DFT results

We ran SevenNet-0 (machine-learned potential) on Sr$_{2}$LuRuO$_{6}$ (space group P4/mmm, no. 123) (remark: not the ground state) and found that its bulk modulus is 129 GPa.

We ran SevenNet-l3i5 (machine-learned potential) on RbKAgSb (space group P$\bar{6}$m2, no. 187) and found that its bulk modulus is 19 GPa.

We ran MACE-MPA-0 (machine-learned potential) on SrCoNiP$_{2}$ (space group F222, no. 22) (F222 ordering) and found that its bulk modulus is 71 GPa.

We ran r²SCAN on Cr3Te4 (space group R-3) and found that its bulk modulus is 43 GPa. Experimentally, Cr3Te4 (C2/m) has a bulk modulus of 43 GPa (powder, synchrotron XRD in diamond anvil cell to 30 GPa).

We ran GGA-PBEsol on KFeF$_{6}$ (space group R$\bar{3}$, no. 148) and found that its bulk modulus is 16 GPa.

We ran PET-OMat-S (machine-learned potential) on V5Ga4 (space group I4/mmm) and found that its bulk modulus is 127 GPa.

When Zr$_{3}$Pd (space group Pm$\bar{3}$n, no. 223) is calculated with HSE06, the bulk modulus is 121 GPa.

We ran GGA-PBEsol on PdTl2F6 (space group P-3m1) and found that its bulk modulus is 30 GPa.